Cr3Ni (space group Pm-3n) / GGA-PBEsol / density of states within about 0.2 eV of the Fermi level: 1.443 states/eV per atom
Sc4PdNi3 (space group R-3m, no. 166), biaxially strained by -2% in the (0001) plane / r²SCAN / density of states within about 0.2 eV of the Fermi level: 0.647 states/eV per atom / energy relative to the unstrained cell: 8.228 meV/atom / mean in-plane stress, positive in tension: -3.946 GPa
TaWS4 (space group P-6m2) / rev-vdW-DF2 / bulk modulus: 63 GPa
TaV5Rh2 (space group P-4m2, no. 115), biaxially strained by -2% in the (001) plane / BEEF-vdW (remark: doubtful: the average over energy may be far from the value at the Fermi level itself, and can even change the other way) / density of states within about 0.2 eV of the Fermi level: 0.878 states/eV per atom
KScTe2 (space group P63/mmc, no. 194) / DFT-LDA / formation energy: -1.34 eV/atom
Fe2CoNi (space group P4/mmm, no. 123) / GGA-PBEsol / longitudinal speed of sound in a polycrystal: 5.593 km/s / transverse speed of sound in a polycrystal: 2.858 km/s / elastic Debye temperature: 431.5 K
BaScIn2O6 (space group R-3, no. 148) / MACE-MPA-0 (machine-learned potential) / elastic constant C44: 22.23 GPa / Poisson's ratio (Hill average): 0.324 / longitudinal speed of sound in a polycrystal: 4.921 km/s / transverse speed of sound in a polycrystal: 2.512 km/s / elastic Debye temperature: 331.2 K
Cu2STe (space group I-42d) / HSE / density of states within about 0.2 eV of the Fermi level: 0.522 states/eV per atom
Mg4CdHgS6 (space group P2/m) / GGA-PBEsol / mean electron effective mass: 0.27 m_e
MoP (space group P-6m2), +3.6% shear strain between [11-20] and [0001] / GGA-PBEsol / density of states within about 0.2 eV of the Fermi level: 0.386 states/eV per atom / mean Fermi velocity: 6.254 10⁵ m/s / energy relative to the unstrained cell: 10.60 meV/atom / shear stress: 6.647 GPa
BaIrF6 (space group R-3m, no. 166) / SevenNet-0 (machine-learned potential) / lowest optical phonon at the zone centre (negative if imaginary): -54.00 cm⁻¹
BaSrTi2O6 (space group P4mm, no. 99), (001) plane strained biaxially by +1.6%, remaining dimensions unchanged / GGA-PBEsol / lowest optical phonon at the zone centre (negative if imaginary): -183.0 cm⁻¹ / mean electronic relative permittivity: 6.310 / long-wavelength refractive index (mean over directions): 2.512 / birefringence (extraordinary less ordinary index): -0.075; vs observed: Ba0.5Sr0.5TiO3 (alloy, Pm-3m): electronic permittivity = 5.72 (298 K, square of refractive index, film deposited at 40% OMR, refractive index squared), refractive index = 2.37 (film, at 600 nm, 298 K)
C31H16Br2N9 (space group P-1, no. 2) / rVV10 / volume: 11.9 Å³/atom; vs observed: volume = 12.22 Å³/atom (293 K, diffraction)
HgZn3S2Se2 (space group Pmm2, no. 25) / Stillinger-Weber (force field) / bulk modulus: 70 GPa
AgAu5Sn4Sb4 (space group P-1), at 2 GPa / r²SCAN / volume: 23.9 Å³/atom
C4Te6 (space group P21/c, no. 14), pressure: 8 GPa / r²SCAN+D3(BJ) (remark: without LO-TO splitting) / highest zone-center phonon frequency: 1440 cm-1